{"formula": "LaYScGaC", "sg": "Pmmm", "case": "+0.8% biaxial strain in the (001) plane", "xc": "DFT-PBEsol", "average volume per atom [A^3/atom]": 22.3}
{"formula": "Ga4NP2As", "sg": "P3m1", "case": "P3m1 order with 20% unlike pairs", "xc": "PET-OMAD-S (machine-learned potential)", "average volume per atom [A^3/atom]": 18.4}
{"formula": "IrAg2CuAl4", "sg": "P3m1", "xc": "DFT-PBEsol", "average volume per atom [A^3/atom]": 15.6}
{"formula": "Rh7Sn3", "sg": "C2/m", "case": "+1.5% uniaxial strain along [010]", "xc": "DFT-PBEsol", "average volume per atom [A^3/atom]": 15.4}
{"formula": "CaCoGe", "sg": "P4/nmm", "case": "at 3 GPa", "xc": "DFT (r2SCAN)", "average volume per atom [A^3/atom]": 17.9}
{"formula": "ScWB2", "sg": "Amm2", "xc": "DFT (r2SCAN)", "average volume per atom [A^3/atom]": 11.4}
{"formula": "CO2", "sg": "Pnma", "case": "at 1 GPa", "expt.": "CO2 (Pa-3) at ambient pressure: volume 14.82 Å³/atom (150 K, diffraction)", "xc": "PBEsol+D3(BJ)", "average volume per atom [A^3/atom]": 12.9}
{"formula": "Lu2SSe2", "sg": "C2/m", "case": "Immm order", "xc": "hybrid DFT (HSE06)", "average volume per atom [A^3/atom]": 26.3}
{"formula": "CrRu5", "sg": "Cmmm", "xc": "MACE-MPA-0 (machine-learned potential)", "average volume per atom [A^3/atom]": 13.7}
{"formula": "Y3Te2S2", "sg": "C2/m", "xc": "DFT-PBEsol", "average volume per atom [A^3/atom]": 28.6}
{"formula": "Cu2Ge", "sg": "Fm-3m", "xc": "SevenNet-0 (machine-learned potential)", "average volume per atom [A^3/atom]": 15.2}
{"formula": "Ti5Al11", "sg": "P4mm", "case": "+3.6% uniaxial strain along [110]", "xc": "EAM (force field)", "average volume per atom [A^3/atom]": 16.9}
{"formula": "ordered Hf0.5Zr0.5PtPd2", "sg": "P4/mmm", "case": "-1.6% biaxial strain in the (110) plane", "xc": "MACE-MPA-0 (machine-learned potential)", "average volume per atom [A^3/atom]": 16.1}
{"formula": "SnBr2", "sg": "Pnma", "case": "-1.5% uniaxial strain along [001]", "xc": "rev-vdW-DF2", "average volume per atom [A^3/atom]": 30.9}
{"formula": "ZrMn6AlIn3Sn2", "sg": "P-6m2", "case": "spins alternating (0001) planes", "xc": "DFT-PBEsol", "average volume per atom [A^3/atom]": 16.3}
{"formula": "4H-ZnS", "sg": "P63mc", "case": "+1% uniaxial strain along [0001]", "expt.": "unstrained ZnS (4-layer polytype, P63mc): volume 19.81 Å³/atom (diffraction)", "xc": "SevenNet-l3i5 (machine-learned potential)", "average volume per atom [A^3/atom]": 20.4}
{"formula": "K2AgAsSeS3", "sg": "Cm", "xc": "DFT-PBEsol", "average volume per atom [A^3/atom]": 26.4}
{"formula": "C18H16Cl2N4Pd", "sg": "P-1", "case": "at 1.5 GPa", "expt.": "C18H16Cl2N4Pd (P-1) at ambient pressure: volume 10.83 Å³/atom (293 K, diffraction)", "xc": "PET-OMat-S+D3(BJ) (machine-learned potential)", "average volume per atom [A^3/atom]": 9.5}
{"formula": "C3H3N7O3", "sg": "P-1", "case": "-1.6% biaxial strain in the (100) plane", "expt.": "unstrained C3H3N7O3 (P-1): volume 10.86 Å³/atom (150 K, diffraction)", "xc": "PET-MAD-S 1.6+D3(BJ) (machine-learned potential)", "average volume per atom [A^3/atom]": 10.5}
{"formula": "TiNbWRu3", "sg": "P4mm", "xc": "TM", "average volume per atom [A^3/atom]": 15.0}
{"formula": "AsTe", "sg": "Cmcm", "xc": "rev-vdW-DF2", "average volume per atom [A^3/atom]": 26.6}
{"formula": "ZrCu3S4", "sg": "P-43m", "case": "-1.5% biaxial strain in the (001) plane", "xc": "PET-MAD-S 1.6 (machine-learned potential)", "average volume per atom [A^3/atom]": 20.8}
{"formula": "BaSrCaFeO6", "sg": "F-43m", "xc": "PET-OMat-S (machine-learned potential)", "average volume per atom [A^3/atom]": 14.0}
{"formula": "Cu2Ge3", "sg": "P6_3/mmc", "xc": "HSEsol", "average volume per atom [A^3/atom]": 15.9}
{"formula": "hexagonal Al4SiC4", "case": "at 4.5 GPa", "expt.": "Al4SiC4 (P63mc) at ambient pressure: volume 11.20 Å³/atom (298 K, diffraction)", "xc": "hybrid DFT (HSE06)", "average volume per atom [A^3/atom]": 10.9}
{"formula": "ordered InAs0.875Sb0.125", "sg": "R3", "xc": "DFT-PBEsol", "average volume per atom [A^3/atom]": 26.1}
{"formula": "Zr2MoAg", "sg": "P4/mmm", "xc": "MACE-MPA-0 (machine-learned potential)", "average volume per atom [A^3/atom]": 19.5}
{"formula": "HfZr3S3Se5", "sg": "Cm", "case": "at 8 GPa", "xc": "PET-OMat-S+D3(BJ) (machine-learned potential)", "average volume per atom [A^3/atom]": 20.4}
{"formula": "Ti2Co4Al3", "sg": "P-3m1", "xc": "hybrid DFT (HSE06)", "average volume per atom [A^3/atom]": 13.1}
{"formula": "C4H9N5", "sg": "C2/c", "case": "-1.5% biaxial strain in the (001) plane", "expt.": "unstrained C4H9N5 (C2/c): volume 8.69 Å³/atom (150 K, diffraction)", "xc": "HSE06+D3", "average volume per atom [A^3/atom]": 8.4}
{"formula": "KFeAlH6", "sg": "P312", "xc": "MACE-MPA-0 (machine-learned potential)", "average volume per atom [A^3/atom]": 10.4}
{"formula": "AgC4P3", "sg": "Ima2", "xc": "r²SCAN+D3(BJ)", "average volume per atom [A^3/atom]": 20.0}